Calculated properties

Q: What does r2SCAN meta-GGA give for Si-site Sb in tetragonal CdP$_{2}$Si [No. 122] (1 in 8)?
A: The substitution energy E$_{sub}$ is 2.28 eV.

Task: estimate the GGA-PBEsol result for a tetragonal AuIn$_{4}$Ni(101) slab [No. 123] (3.7 Å film).
Answer: surface formation energy 0.78 J m⁻²

Task: estimate the r2SCAN+SOC result for the (001) surface of Sc2SbSe [Pnma] (20.2 Å film).
Answer: work function Φ 2.38 eV

Q: What does r2SCAN+SOC give for neutral antisite Mo on the Cr sublattice in cubic CrMo$_{3}$ [No. 223] (32-atom cell)?
A: The DOS near E$_{F}$ (about ±0.4 eV) is 0.662 states/eV per atom.

Q: What does r2SCAN meta-GGA give for neutral antisite Hf on the Pt sublattice in cubic HfMgPdPt [No. 216] (32-atom cell)?
A: The mean outward relaxation of the nearest neighbours around the defect is 0.115 Å and the maximum displacement of a host atom from its unrelaxed position is 0.122 Å.

Task: estimate the r2SCAN+rVV10 result for W substituting for Ti in cubic SrTiO3 [Pm-3m] (1 in 8) (remark: doubtful: the moment doesn't fit the electron count, so bands are partly filled on this k-mesh).
Answer: net magnetic moment of the simulation cell (spin only) 1.332 μ_B and maximum spin magnetic moment on a single atom 0.240 μ_B

Q: What does r2SCAN meta-GGA give for Mg23AuZn4Ga4 [P1]?
A: The DOS near E$_{F}$ (about ±0.4 eV) is 0.357 states/eV per atom.

Task: estimate the HSE06 hybrid DFT result for Al substituting for Ge in Na2Ga2GeSe6 [Fdd2] (1 in 4).
Answer: theoretical largest energy gap near the Fermi level 2.490 eV, theoretical occupied-unoccupied gap 0.000 eV, net magnetic moment of the simulation cell (spin only) 1 μ_B and maximum spin magnetic moment on a single atom 0.186 μ_B

Q: What does GGA-PBEsol give for the (100) surface of Hf2Ni2GaBi [I-42d] (8.5 Å film)?
A: The surface formation energy is 1.88 J m⁻².

Task: estimate the GGA-PBEsol result for Al-site Ga in tetragonal AlZnZr$_{2}$ [No. 139] (1 in 8).
Answer: substitution energy E$_{sub}$ -0.33 eV

Q: What does MACE-MPA-0 (machine-learned potential) give for monoclinic AsIn$_{3}$P$_{2}$ [No. 9]?
A: The bulk modulus K is 64 GPa.

Task: estimate the HSE06 hybrid DFT result for As substituting for S in Ti4C2SSe [P-6m2] (1 in 4).
Answer: substitution energy E$_{sub}$ 1.59 eV

Q: What does HSE06 hybrid DFT give for O-site Br (site 1 of 2) in Rh2O3(II)-type Al$_{2}$O$_{3}$ (1 in 24)?
A: The theoretical largest energy gap near the Fermi level is 3.957 eV, the theoretical occupied-unoccupied gap is 0.958 eV, the net magnetic moment of the simulation cell (spin only) is 1 μ_B and the maximum spin magnetic moment on a single atom is 0.067 μ_B.
When undoped Al2O3 (R-3c) is measured, the band gap is 9.0 eV.

Q: What does HSE06 hybrid DFT give for an orthorhombic NaO(010) slab [No. 71] (19.4 Å film)?
A: The theoretical energy band gap is 3.00 eV.

Task: estimate the HSEsol result for a tetragonal Ga$_{3}$Hf$_{4}$V(101) slab [No. 140] (11.6 Å film).
Answer: DOS near E$_{F}$ (about ±0.2 eV) 0.674 states/eV per atom

Q: What does PET-OMat-S (machine-learned potential) give for neutral antisite In on the Sc sublattice (site 2 of 2) in monoclinic Ga$_{2}$In$_{3}$N$_{8}$Sc$_{3}$ [No. 12] (48-atom cell, from the pure elements)?
A: The ΔE$_{f}$ is 4.41 eV.

Task: estimate the DFT-LDA result for a rhombohedral IrKS$_{2}$(11-20) slab [No. 166] (3.7 Å film).
Answer: theoretical energy band gap 0.00 eV

Task: estimate the HSE12s result for the (11-20) surface of Mg6Pd2Cu [P-3m1] (4.6 Å film).
Answer: theoretical energy band gap 0.00 eV

Q: What does DFT-LDA give for an orthorhombic Ca$_{2}$MgPd$_{2}$(100) slab [No. 71] (10.8 Å film)?
A: The work function Φ is 3.39 eV.

Task: estimate the AM05 result for In substituting for Hg (site 3 of 4) in MgHg4Te5 [Cm] (1 in 12) (remark: doubtful: it includes the strain energy of another functional's geometry).
Answer: substitution energy E$_{sub}$ -0.01 eV

Q: What does vdW-DF give for a hexagonal Au$_{2}$CuSc$_{3}$Zn$_{3}$(10-10) slab [No. 189] (12.2 Å film) (remark: doubtful: it includes the strain energy of another functional's geometry)?
A: The surface formation energy is 1.57 J m⁻².

Task: estimate the HSE06 hybrid DFT result for a hexagonal Al$_{3}$Hf$_{3}$Ir$_{2}$Rh(10-10) slab [No. 189] (6.2 Å film).
Answer: theoretical energy band gap 0.00 eV

Task: estimate the HSE06 hybrid DFT result for a trigonal RbSTl(11-20) slab [No. 156] (4.3 Å film).
Answer: theoretical E$_{g}$^dir 2.521 eV

Q: What does GGA-PBEsol give for a tetragonal Ir$_{2}$Rh(001) slab [No. 141] (11.4 Å film)?
A: The DOS near E$_{F}$ (about ±0.2 eV) is 1.118 states/eV per atom.